{"formula": "Ga1 K1 Po2", "sg": "I4/mcm, #140", "case": "(101) surface plane, t_film = 8.2 Å", "xc": "HISS", "theoretical band gap [eV]": 1.88}
{"formula": "Cr1 Ni2", "sg": "I4/mmm, #139", "xc": "r2SCAN", "theoretical band gap [eV]": 0.00}
{"formula": "Sn2Te5", "sg": "C2/m", "case": "(100) surface, 17.5 Å film", "xc": "HSE06", "theoretical band gap [eV]": 1.24}
{"formula": "Al2 Cu1 Pd1", "sg": "Fm3̄m, #225", "xc": "LDA", "theoretical band gap [eV]": 0.00}
{"formula": "Pd4 Ru1 Sc5", "sg": "P4/mmm, #123", "case": "(110) surface plane, t_film = 4.6 Å", "xc": "HSE06", "theoretical band gap [eV]": 0.00}
{"formula": "Ag2 Au2 Sr1", "sg": "I4/mmm, #139", "case": "(100) surface plane, t_film = 6.2 Å", "xc": "r2SCAN", "theoretical band gap [eV]": 0.00}
{"formula": "Au1 Bi2 Cs3 K2", "sg": "C2/m, #12", "xc": "HSE06", "theoretical band gap [eV]": 1.00}
{"formula": "CoI2O6", "sg": "P21", "case": "(001) surface, 9.3 Å film", "xc": "PBEsol+DMFT", "theoretical band gap [eV]": 3.50, "measured": "bulk CoI2O6 (P21): band gap 3.7 eV (powder, optical absorption edge)"}